[GGA-PBEsol] trigonal ordered CdSe₀.₅Te₀.₅ (P3m1), (0001)-plane biaxial strain: +1.6%, cell clamped out of plane: energy relative to the unstrained cell = 4.566 meV/atom, mean in-plane stress, positive in tension = 1.567 GPa
[GGA-PBE] β′-MgAg: volume = 18.8 Å³ per atom [expt.: volume 18.00 Å³/atom (diffraction)]
[optB88-vdW] trigonal ordered ZrSe₀.₅Te₁.₅ (P3m1): volume = 30.6 Å³ per atom
[r²SCAN] tetragonal CuBiOTe (P4/nmm), (001) biaxial strain, ε = -0.5%: lattice constant a = 4.010 Å, lattice constant c = 9.691 Å, density = 8.868 g/cm³, mean distance to the nearest neighbour = 2.499 Å, shortest distance from Bi to its first shell of neighbours = 2.351 Å, longest distance from Bi to its first shell of neighbours = 2.351 Å [expt.: unstrained CuBiOTe (P4/nmm): a = 4.041, c = 9.524 Å]
[GGA-PBEsol] VWO5 (Pmc21): density of states within about 0.4 eV of the Fermi level = 0.329 states/eV per atom
[GGA-PBEsol] tetragonal In₂AlAs₃ (I4̄m2) (remark: without LO-TO splitting): highest zone-center phonon frequency = 342 cm⁻¹
[r²SCAN] SnSiO4 (P2), +1% uniaxial strain along [010]: lattice constant a = 5.725 Å, lattice constant b = 5.316 Å, lattice constant c = 8.387 Å, density = 4.155 g/cm³, mean distance to the nearest neighbour = 1.713 Å, shortest distance from Si to its first shell of neighbours = 1.618 Å
[LDA] orthorhombic ZnGa₂S₂Se₂ (Cmm2): density = 4.795 g/cm³, mean distance to the nearest neighbour = 2.323 Å, lattice constant b = 7.506 Å, lattice constant c = 5.353 Å
[PBE+D3(BJ)] monoclinic ordered MoS₁.₅Se₀.₅ (P2₁/m), +1% uniaxial strain parallel to [010]: volume = 18.0 Å³ per atom
[PBE+D3(BJ)] Bi₂SeTe₂, freestanding sheet (remark: doubtful): ionization potential = 5.85 eV
[LAK] orthorhombic In₂Ga₂SeTe₃ (Fmm2): computed smallest direct gap = 0.483 eV
[GGA-PBE] beta-ZrSi: lattice constant a = 3.775 Å, lattice constant b = 9.959 Å, lattice constant c = 3.766 Å, density = 5.598 g/cm³, mean distance to the nearest neighbour = 2.599 Å, shortest distance from Zr to its first shell of neighbours = 2.747 Å [expt.: a = 3.764, b = 9.917, c = 3.748 Å (diffraction, on the paper's own axes); ZrSi (Pnma): density 5.6 g/cm³]
[PET-OMAD-S (machine-learned potential)] orthorhombic ordered Si₀.₅Ge₀.₅ (Imm2), (100)-plane biaxial strain: -2.25%, cell clamped out of plane: energy relative to the unstrained cell = 13.23 meV/atom, mean in-plane stress, positive in tension = -4.592 GPa
[MACE-MPA-0 (machine-learned potential)] rhombohedral Pd₂Ni₃ (R3̄m): lowest optical phonon at the zone centre (negative if imaginary) = 69.81 cm⁻¹
[PET-OMAD-S (machine-learned potential)] ZrSnSe3Te, sheet, +3% biaxial strain in its plane: lowest optical phonon at the zone centre (negative if imaginary) = 39.50 cm⁻¹
[GGA-PBEsol] orthorhombic Hf₃Ti₃AuAl₂ (Amm2): density = 9.307 g/cm³, mean distance to the nearest neighbour = 2.753 Å, lattice constant a = 3.214 Å, lattice constant b = 13.35 Å, lattice constant c = 7.732 Å, mean distance from the Au site to its 11 nearest neighbours = 2.889 Å